First-principles data

1. cubic NiSrK₂N₆O₁₂ in Fm-3, at 3 GPa: BLYP largest local magnetic moment (spin contribution) 1.356 μ_B
2. orthorhombic magnesium cobalt oxide MgCoO₂ in Pmmm: AM05 largest local magnetic moment (spin contribution) 2.271 μ_B
3. MnGeO₃ ilmenite: r²SCAN largest local magnetic moment (spin contribution) 4.507 μ_B; vs measured: ordered moment = 4.6 μB (for Mn, 4.2 K, time-of-flight neutron powder diffraction)
4. orthorhombic gadolinium gallium phosphide Gd₃GaP₃ in Pnma: PBE+U largest local magnetic moment (spin contribution) 6.980 μ_B
5. tetragonal potassium sodium manganese fluoride KNaMnF₄ in P4/mmm: r²SCAN largest local magnetic moment (spin contribution) 4.590 μ_B
6. orthorhombic sodium mercury vanadium oxide Na₄HgVO₅ in Cmcm: r²SCAN largest local magnetic moment (spin contribution) 0.860 μ_B
7. rhombohedral chromium ruthenium oxide CrRuO₃ in R3c: vdW-DF-cx (remark: not the ground state) largest local magnetic moment (spin contribution) 2.100 μ_B
8. pyrophanite (MnTiO3) in R-3, -1% uniaxial strain along [0001]: PW91 largest local magnetic moment (spin contribution) 4.208 μ_B; vs measured: unstrained MnTiO3 (trigonal, R-3): ordered moment = 4.55 μB (for Mn, 4.2 K)